First-principles data

alpha-quartz silica (P3221) / M06-SX / calculated direct band gap 8.576 eV; vs experiment: SiO2 (P42/mnm): optical gap 8.75 eV (single crystal, 290 K, optical absorption threshold)